| Compound | Symmetry | Case | experiment | Functional | Result |
|---|---|---|---|---|---|
| Ga4TiO8 | C2/m, monoclinic | external pressure of 6 GPa | - | hybrid DFT (HSE06) | theoretical smallest direct gap 4.426 eV |
| Mg3La2O6 | R3m, rhombohedral | - | - | HSEsol | theoretical smallest direct gap 2.302 eV; hole mass (harmonic mean over directions) 2.461 m_e |
| C8H4N2Se2 | P21/c, monoclinic | external pressure of 0.5 GPa | - | optB88-vdW | theoretical smallest direct gap 2.780 eV |
| C4H9PO4Se | Pc, monoclinic | - | - | HSE06+D3 | theoretical smallest direct gap 5.104 eV |
| VNbO5 | P4/nmm | - | - | HSE06+D3(BJ) | theoretical smallest direct gap 2.792 eV |
| C6H12O2 | P-1 | - | - | HSE06+D3 | theoretical smallest direct gap 7.221 eV |
| C2H7N3O2 | P-1, triclinic | external pressure of 3 GPa | - | HSE06+D3(BJ) | theoretical smallest direct gap 5.080 eV; hole mass (harmonic mean over directions) 2.855 m_e |
| La2TaNbO8 | P2, monoclinic | - | - | evGW0@PBEsol | theoretical smallest direct gap 6.050 eV |
| MgAl2GeO6 | P-3m1, trigonal | under biaxial strain of -1.6% in the (0001) plane | - | r2SCANh | theoretical smallest direct gap 1.916 eV |
| LiHfRhGe | F-43m, cubic | - | - | TASK | theoretical smallest direct gap 2.367 eV |
| C28H12F4N4O2S2 | P-1, triclinic | external pressure of 4 GPa | - | HSEsol | theoretical smallest direct gap 0.803 eV |
| CZTSe | Pmn21, orthorhombic | - | Cu2ZnSnSe4 (I-4): band gap 1.0 eV | SOGGA11-X | theoretical smallest direct gap 2.526 eV |